First-principles data

Task: estimate the r²SCAN result for the point defect V(Fe)⁰ (site 1 of 2) in trigonal Sr₂LaFe₃O₉ [P3̄m1] (45-atom cell).
Answer: density of states within about 0.4 eV of the Fermi energy 0.142 states/eV per atom, degree of spin polarisation around E_F 5.95 %, total spin magnetic moment of the cell 30.85 Bohr magnetons and highest spin moment of any atom 3.397 Bohr magnetons

Task: estimate the r²SCAN result for rhombohedral MgPdF₆(101̄0) surface [R3̄] (4.3 Å film).
Answer: conduction band minimum below the vacuum level 8.09 eV

As measured, CrCl3 (R-3) has an optical gap of 1.76 eV (single crystal, low-temperature absorbance).
Task: estimate the GW (G0W0@r2SCAN) result for rhombohedral chromic chloride.
Answer: theoretical bandgap 4.32 eV

Q: What does MACE-MPA-0 (machine-learned potential) give for the point defect Pb(Al) (site 3 of 4) in monoclinic In₃Al₄P₆As [Cm] (1 in 12)?
A: The energy of substitution is 1.89 eV.

Q: What does Stillinger-Weber (force field) give for triclinic HgCd₂SSe₂ [P1]?
A: The V/N is 26.8 Å³/atom.

Task: estimate the r2SCAN+SOC result for tetragonal Ta₈Ru(100) surface [I4/mmm] (9.7 Å film).
Answer: electron work function 3.93 eV

Q: What does r²SCAN give for monoclinic Mg₂MnSe₃ [Cm] (remark: not the ground state)?
A: The theoretical widest gap in the density of states around E_F is 2.147 eV and the theoretical highest occupied to lowest unoccupied eigenvalue gap is 2.147 eV.

Task: estimate the HSE result for monoclinic Y₂ScAlO₆(010) surface [P2₁/c] (5.5 Å film).
Answer: nearest-neighbor distance averaged over all atoms 1.939 angstrom, z_max − z_min of the slab's atomic positions 4.612 angstrom and closest atom–atom distance 1.800 angstrom

Task: estimate the HSE result for the (010) surface of SnGe2SeTe2 [Cm] (8.3 Å film).
Answer: theoretical bandgap 0.69 eV

Task: estimate the GGA-PBEsol result for the (100) surface of BeAg2SnS4 [I-4] (14.1 Å film).
Answer: theoretical min. direct gap 1.285 eV

Task: estimate the MS-PBEl result for Sr2TaNb4CO8 [Fmm2] (middle pair).
Answer: density of states within about 0.4 eV of the Fermi energy 0.185 states/eV per atom

Q: What does r2SCAN+rVV10 give for the point defect N(O) in cubic Sc₃ZnO [Pm3̄m] (1 in 7)?
A: The density of states within about 0.4 eV of the Fermi energy is 0.419 states/eV per atom.

Q: What does HSE give for the (110) surface of Ba2SrGa [P4/mmm] (8.7 Å film)?
A: The density of states within about 0.2 eV of the Fermi energy is 0.726 states/eV per atom.

Task: estimate the r²SCAN result for rhombohedral MgY₃Sc₃Se₈ [R3̄m].
Answer: a 7.877 angstrom and c-axis length 19.48 angstrom

Task: estimate the PBEsol+DMFT result for MgRuCo2C [P4/mmm].
Answer: largest screened d-shell local moment in the paramagnetic phase 0.552 Bohr magnetons, maximum instantaneous local moment of a d shell 1.489 Bohr magnetons and effective mass enhancement 1.973

Task: estimate the SevenNet-0 (machine-learned potential) result for the point defect V(In)⁰ in trigonal Y₃Rh₂AgIn₃ [P31m] (27-atom cell, from the pure elements).
Answer: defect formation energy 0.83 eV